Crystal, Space group, Case, Theory, Mean atomic volume [A^3/atom], observed
Hf1 Mg1 O6 Pb1 Ti1, Amm2, pressure: 6 GPa, r2SCAN, 13.0, -
Cd1 Ni2 Ru1, Fm-3m, -, PBE, 13.9, -
trigonal tellurium, -, -, PET-OMat-S (machine-learned potential), 35.2, volume 33.99 Å³/atom (diffraction)
B2 Co1 Pt1, Amm2, -, SevenNet-l3i5 (machine-learned potential), 9.5, -